Computed values

Formula & Space group & System & Functional & Remark & Result & lab value \\
\hline
tetragonal TiNbCo$_2$Cu & P4$_2$/mnm, tetragonal & - & r2SCAN+rVV10 & doubtful: it includes the strain energy of another functional's geometry & ΔE vs. Pmc21 order -0.480 meV atom⁻¹ & - \\
monoclinic C$_2$H$_8$ZnN$_2$O$_4$Te$_2$ & P2$_1$/c, monoclinic & 8 GPa & DFT-LDA & doubtful & effective mass of electrons 0.95 m0 & - \\
tetragonal Ti$_8$Mn$_3$Ag & P4/mmm, tetragonal & - & DFT (r2SCAN) & - & calculated band gap 0.00 eV & - \\
monoclinic Au$_3$Ni$_4$ & C2/m, monoclinic & - & PBEsol+DMFT & - & calculated band gap 0.00 eV & - \\
tetragonal SrSnO$_3$ & - & biaxially strained by -3% in the (001) plane & SevenNet-0 (machine-learned potential) & - & volume per atom 13.2 Å³/atom & unstrained SrSnO3 (Pnma): volume = 13.07 Å³/atom (diffraction) \\
monoclinic KCdFBrCl & Pm, monoclinic & 43% unlike-species pairs, Pm ordering & PET-MAD-S 1.6 (machine-learned potential) & - & volume per atom 26.7 Å³/atom & - \\
orthorhombic Lu$_3$ZrAs$_4$ & Cmmm, orthorhombic & - & hybrid DFT (HSE06) & - & heat of formation -1.59 eV atom⁻¹ & - \\
monoclinic Ta$_2$Nb$_4$As$_3$Bi$_3$ & Cm, monoclinic & biaxially strained by +3% in the (100) plane & DFT (PBEsol) & - & density of states within about 0.4 eV of the Fermi energy 0.420 states/eV per atom; elastic strain energy 25.78 meV atom⁻¹; average in-plane stress (tensile positive) 6.854 GPa & - \\
orthorhombic Pb$_2$BiInS$_5$ & Cmc2$_1$, orthorhombic & - & hybrid DFT (HSE06) & - & volume per atom 25.6 Å³/atom & - \\
cubic Mg$_2$Cu & Fm$\bar{3}$m, cubic & - & DFT (PBEsol) & - & density of states within about 0.2 eV of the Fermi energy 0.457 states/eV per atom; Fermi velocity averaged over the Fermi surface 9.719 10⁵ m/s; energy relative to the P$\bar{3}$m1 phase -25.98 meV atom⁻¹ & - \\
Zr5Al2Ge3 & R-3m & - & DFT (r2SCAN) & - & calculated band gap 0.00 eV & - \\
Ga2Al4N3As3 & Cm & +1% uniaxial strain along [010] & DFT (PBEsol) & - & calculated band gap 0.00 eV & - \\
triclinic SnTeS$_4$ & P1, triclinic & - & r2SCAN+D3(BJ) & - & ΔE vs. C2/m order -5.127 meV atom⁻¹ & - \\
Nb4Ga3 & P6/mmm & - & hybrid DFT (HSE06) & - & heat of formation -0.34 eV atom⁻¹ & - \\
Cd2AlIn3S8 & R-3m & - & MACE-MPA-0+D3(BJ) (machine-learned potential) & without LO-TO splitting & top zone-centre optical mode 360 cm⁻¹ & - \\
hexagonal TiO$_2$ & P6$_3$/mmc, hexagonal & 8 GPa & r2SCANh & - & calculated band gap 5.01 eV & TiO2 (phase not stated) at ambient pressure: band gap = 3.2 eV \\
hexagonal Pd$_2$Sn$_3$ & P6$_3$/mmc, hexagonal & - & PET-OMat-S (machine-learned potential) & - & heat of formation -0.42 eV atom⁻¹ & - \\
hexagonal perovskite barium nickel trioxide & - & - & DFT-LDA & - & effective mass of electrons 1.31 m0 & - \\
Zr2MoAg & P4/mmm & - & RPA@r2SCAN & - & heat of formation -0.07 eV atom⁻¹ & - \\
TiCo & Pm-3m & -3.6% uniaxial strain along [111] & MEAM (force field) & - & volume per atom 12.2 Å³/atom & - \\
tetragonal TaOF$_2$ & P4/mmm, tetragonal & - & AM05 & - & heat of formation -2.67 eV atom⁻¹ & - \\
orthorhombic SnPb$_2$TeO$_4$Br$_2$ & Amm2, orthorhombic & biaxially strained by -2.4% in the (100) plane & hybrid DFT (HSE06) & - & unit-cell parameter a 5.599 Å; lattice parameter b 5.537 Å; unit-cell edge length c 12.69 Å; volumetric mass density 7.464 g cm⁻³; average nearest-neighbour interatomic distance 2.364 Å; shortest Te–neighbor distance in the first coordination shell 1.991 Å & - \\
orthorhombic ordered Cu$_2$Cd$_{0.5}$Hg$_{0.5}$SnTe$_4$ & Amm2, orthorhombic & 2 GPa & PET-OMAD-S (machine-learned potential) & - & volume per atom 28.5 Å³/atom & - \\
hexagonal PtNi$_3$SiGe & P$\bar{6}$m2, hexagonal & - & DFT-LDA & - & density of states within about 0.2 eV of the Fermi energy 0.564 states/eV per atom & - \\
triclinic C$_8$H$_{12}$O$_4$ & P$\bar{1}$, triclinic & 4 GPa & HSE06+D3(BJ) & - & lowest zone-centre optic mode frequency (negative when imaginary) 97.30 cm⁻¹ & - \\
trigonal InSeI & P3m1, trigonal & constrained to the InSeBr lattice & WC & - & directionally averaged hole effective mass (harmonic mean) 0.649 m0 & - \\
orthorhombic K$_2$BaIrO$_5$ & Immm, orthorhombic & 8 GPa & DFT (PBEsol) & - & calculated band gap 0.00 eV & - \\
rhombohedral LaTaP$_2$ & R$\bar{3}$m, rhombohedral & - & DFT (r2SCAN) & - & θ$_D$ from the mean sound velocity 363.2 K & - \\
trigonal GeC & P3m1, trigonal & - & r2SCAN+D3(BJ) & - & heat of formation 0.30 eV atom⁻¹ & - \\
tetragonal TaZn$_3$ & I4/mmm, tetragonal & - & DFT (r2SCAN) & - & lowest zone-centre optic mode frequency (negative when imaginary) 89.61 cm⁻¹ & - \\
BaAg2SiO3Se & Cmm2 & - & hybrid DFT (HSE06) & - & volume per atom 18.3 Å³/atom & - \\
monoclinic CuBS$_2$ & P2$_1$, monoclinic & uniaxial strain ε = +0.75% along [001] & mBJ & doubtful & directionally averaged hole effective mass (harmonic mean) 1.561 m0 & - \\